Simulation summary

Formula  Space group  Case  Theory  Remark  Result  experiment
LuNi2Si2  I4/mmm  -  optB88-vdW  -  lowest optical phonon frequency at Γ (imaginary shown as negative) 68.65 cm^-1  -
NaPSr  P-62m  -  PET-MAD-S 1.6 (machine-learned potential)  -  lowest optical phonon frequency at Γ (imaginary shown as negative) 89.62 cm^-1  -
MoOsTa2  Fm-3m  (001) in-plane biaxial strain of -1.5%  SevenNet-l3i5 (machine-learned potential)  -  lowest optical phonon frequency at Γ (imaginary shown as negative) 107.8 cm^-1  -
CdMgO3Zn  P3m1  -  MACE-MPA-0+D3(BJ) (machine-learned potential)  -  lowest optical phonon frequency at Γ (imaginary shown as negative) 50.02 cm^-1  -
ordered InAl0.5Ga0.5S3  R3  -  MACE-MPA-0 (machine-learned potential)  -  lowest optical phonon frequency at Γ (imaginary shown as negative) 56.41 cm^-1  -
ordered In0.5Al0.5P  P-4m2  (001) in-plane biaxial strain of -1%  PBEsol  -  lowest optical phonon frequency at Γ (imaginary shown as negative) 58.80 cm^-1; ε_∞ (isotropic average) 9.568; n_avg (long-wavelength limit, mean over directions) 3.093  In0.5Al0.5P (alloy, F-43m): refractive index = 2.9251 (film, at 1735.21 nm, spectroscopic ellipsometry at 1.735 µm)
cuprite (cuprous oxide)  -  (111) in-plane biaxial strain of -1.2%  rigid-ion Morse (force field)  -  lowest optical phonon frequency at Γ (imaginary shown as negative) -45.63 cm^-1  -
θ-tantalum nitride  P-6m2  ε_biax = -3% in the (0001) plane, all other strains zero  PBEsol  -  lowest optical phonon frequency at Γ (imaginary shown as negative) 581.1 cm^-1  -
AlB2-type HfB2  P6/mmm  +2.4% biaxial strain in the (0001) plane  PW91  -  lowest optical phonon frequency at Γ (imaginary shown as negative) 421.6 cm^-1  -
silica  I4/mcm  -  PBE+D3(BJ)  -  lowest optical phonon frequency at Γ (imaginary shown as negative) 189.3 cm^-1  -
AsGa5N4  R3m  -  PET-OMat-S (machine-learned potential)  -  lowest optical phonon frequency at Γ (imaginary shown as negative) 57.76 cm^-1  -
LaBiGa2O6  P-3m1  -  SevenNet-0 (machine-learned potential)  -  lowest optical phonon frequency at Γ (imaginary shown as negative) 61.58 cm^-1  -
BiBr6CuK2  Fm-3m  -  PBE  -  lowest optical phonon frequency at Γ (imaginary shown as negative) -38.56 cm^-1  -
ordered Sn0.25Ge0.125Si0.625  Cmm2  -  PET-OMAD-S (machine-learned potential)  -  lowest optical phonon frequency at Γ (imaginary shown as negative) 54.74 cm^-1  -
wurtzite GaN  P63mc  +2.4% uniaxial strain along [1-100]  Stillinger-Weber (force field)  -  lowest optical phonon frequency at Γ (imaginary shown as negative) 169.8 cm^-1  -
AlAsBN  P-6m2  -  rVV10  doubtful: it relaxed to a cell whose proportions differ from the given one's by over 8%  lowest optical phonon frequency at Γ (imaginary shown as negative) 41.00 cm^-1  -